| Crystal | Symmetry | Case | Theory | Result | measured |
|---|---|---|---|---|---|
| Zr5InPb3 | P6_3/mcm, #193 | Na_Zr defect (7-fold site), 1 of 20 replaced | r²SCAN | lattice parameter a 8.901 Å; lattice parameter c 6.035 Å; average nearest-neighbor distance at the 7-coordinate dopant site 3.032 Å; relative variation of the volume per atom 0.460 % | - |
| In3Al2P5 | C2/m | - | r²SCAN | lattice parameter a 12.52 Å; cell length b 3.753 Å; lattice parameter c 9.262 Å; density ρ 4.865 g/cm3; average nearest-neighbor distance 2.594 Å; interaxial angle β in the conventional cell 119.8 deg | - |
| orthorhombic SiS2 | Ibam, #72 | Pb_Si defect, with 6.25% lead | HSE06+D3 | lattice parameter a 5.568 Å; cell length b 10.17 Å; lattice parameter c 5.613 Å; average nearest-neighbor distance at the 4-coordinate dopant site 2.452 Å; relative variation of the volume per atom 1.281 % | - |
| Si | P2221 | - | r²SCAN | lattice parameter a 5.422 Å; cell length b 12.96 Å; lattice parameter c 5.316 Å | - |
| SnTe2 | I4/mmm, #139 | - | r²SCAN+rVV10 | lattice parameter a 4.374 Å; lattice parameter c 19.87 Å | - |
| BaAl2S2Se2 | Cccm | - | r²SCAN | lattice parameter a 6.078 Å; cell length b 11.28 Å; lattice parameter c 11.26 Å; density ρ 3.557 g/cm3; average nearest-neighbor distance 2.448 Å; mean bond length at the Ba site for 8-fold coordination 3.350 Å | - |
| TiN | - | - | r²SCAN | lattice parameter a 4.240 Å; density ρ 5.393 g/cm3; average nearest-neighbor distance 2.120 Å; mean bond length at the Ti site for 6-fold coordination 2.120 Å | a = 4.246 Å (298 K, powder XRD), density = 5.4 g/cm³ (face-centred cubic, 298 K) |
| ScZrRuCo | F-43m, #216 | Pd_Co defect, 1 of 8 replaced | r²SCAN | lattice parameter a 6.425 Å; average nearest-neighbor distance at the 8-coordinate dopant site 2.826 Å; relative variation of the volume per atom 2.532 % | - |
| Co9AgCu2 | C2/m, #12 | Mn_Cu defect, 1 of 8 replaced | r²SCAN | lattice parameter a 5.197 Å; cell length b 5.197 Å; lattice parameter c 10.66 Å; average nearest-neighbor distance at the 12-coordinate dopant site 2.545 Å; relative variation of the volume per atom 0.338 % | - |
| Ca2MgNi4Sb3 | P-4m2 | In substituting for Mg, 1 in 4 | GGA-PBEsol | lattice parameter a 4.281 Å; lattice parameter c 10.28 Å; average nearest-neighbor distance at the 4-coordinate dopant site 2.525 Å; relative variation of the volume per atom 0.472 % | - |
| Zr2Sn3S7Se3 | P1 | Sb substituting for Zr (next to 6 S), 1 in 4 | r²SCAN+D3(BJ) | lattice parameter a 3.726 Å; cell length b 8.811 Å; lattice parameter c 11.56 Å; average nearest-neighbor distance at the 6-coordinate dopant site 2.596 Å; relative variation of the volume per atom 0.449 % | - |
| tetradymite-type Sb2SeTe2 | R-3m | As substituting for Sb, 12.5% As | HSE06+D3 | lattice parameter a 4.150 Å; lattice parameter c 30.11 Å; average nearest-neighbor distance at the 6-coordinate dopant site 2.906 Å; relative variation of the volume per atom -1.496 % | - |
| Nb8Al | Fmmm, #69 | - | r²SCAN | lattice parameter a 4.618 Å; cell length b 9.823 Å; lattice parameter c 14.13 Å | - |
| SbSeI | P2_1/c, #14 | Br_I defect, 1 of 12 replaced | rev-vdW-DF2 | lattice parameter a 4.133 Å; cell length b 10.48 Å; lattice parameter c 8.710 Å; average nearest-neighbor distance at the 2-coordinate dopant site 2.997 Å; relative variation of the volume per atom -0.673 % | - |
| Y2ScIn3Se6 | C2/m, #12 | Cd_In defect (site 2 of 2), 1 of 12 replaced | r²SCAN | lattice parameter a 7.042 Å; cell length b 12.19 Å; lattice parameter c 8.001 Å; average nearest-neighbor distance at the 6-coordinate dopant site 3.215 Å; relative variation of the volume per atom -0.670 % | - |
| H3CdSeBr3 | P1, #1 | - | rev-vdW-DF2 | lattice parameter a 4.496 Å; cell length b 6.345 Å; lattice parameter c 6.581 Å; density ρ 3.852 g/cm3; average nearest-neighbor distance 1.979 Å; mean bond length at the Se site for 3-fold coordination 1.539 Å | - |